ytterbium niobate (I4_1/amd, tetragonal) was studied in DFT (PBEsol), where its volume equals 13.8 Å³ per atom.
tetragonal cesium lead tribromide (-3% uniaxial strain along [100]) was studied in r²SCANh, where its theoretical band gap equals 2.68 eV.
SiHBr3 (P63) (at 4 GPa) was studied in r²SCANh, where its theoretical smallest direct gap equals 5.626 eV.
Within DFT-LDA, Sc2TiAs3 (P-3m1) (remark: doubtful: it includes the strain energy of another functional's geometry) is found to have a formation energy of -1.30 eV per atom.
CrIr3 (Pm-3m, cubic) (+1.5% uniaxial strain along [111]) was studied in r2SCAN meta-GGA, where its density of states within about 0.2 eV of the Fermi level equals 0.675 states/eV per atom, its mean Fermi velocity equals 5.982 10⁵ m/s, its spin polarisation near the Fermi level equals 40.80 %, its largest spin moment on one atom equals 2.430 μB, its energy relative to the unstrained cell equals 5.905 meV/atom and its uniaxial stress, positive in tension equals 8.940 GPa.
VPd3 (P63/mmc) (-0.75% biaxial strain in the (0001) plane) was studied in HSE06 hybrid DFT, where its density of states within about 0.2 eV of the Fermi level equals 0.485 states/eV per atom, its spin polarisation near the Fermi level equals 50.29 % and its largest spin moment on one atom equals 1.956 μB.
Within SCAN, InO3Sc (R-3, rhombohedral) is found to have a hole mass (harmonic mean over directions) of 2.294 m_e.
Within DFT-LDA, MoNi2Ag (P4/mmm) (on the lattice of MoNi2Zn) is found to have a density of states within about 0.2 eV of the Fermi level of 0.627 states/eV per atom and a mean Fermi velocity of 4.664 10⁵ m/s.
Sn3S2SeTe3 (R3) was studied in rev-vdW-DF2, where its reflectance at 589 nm equals 36.37 %, its refractive index at 589 nm equals 2.184, its extinction coefficient at 589 nm equals 1.895, its refractive index at 193 nm equals 1.001 and its extinction coefficient at 193 nm equals 2.078.
Within RPA@r²SCAN, Ag3Pd (P6_3/mmc, hexagonal) is found to have a formation energy of -0.07 eV per atom.
Within EV93, CoCu4Ti3 (P4mm, tetragonal) is found to have a density of states within about 0.2 eV of the Fermi level of 1.041 states/eV per atom.
AgKO2 (C2/m, monoclinic) was studied in SevenNet-l3i5 (machine-learned potential), where its volume equals 17.5 Å³ per atom.
As2NNi2Sr2 (C2/m, monoclinic) (+2% uniaxial strain along [001]) was studied in DFT (PBEsol), where its volume equals 18.4 Å³ per atom.
Within PET-OMat-S (machine-learned potential), GeMn3 (P6_3/mmc, hexagonal) (at 8 GPa) is found to have a volume of 11.2 Å³ per atom.
Mn3FeCo2Ni6 (Pmm2) (on the lattice of Mn3FePt2Ni6) was studied in DFT (PBEsol), where its magnetic moment equals 1.58 μB per atom.
In experiments on YPd3 (Pm-3m), the volume is 16.89 Å³/atom (diffraction). Within r2SCAN meta-GGA, L12 YPd3 (Pm-3m) is found to have a volume of 17.2 Å³ per atom.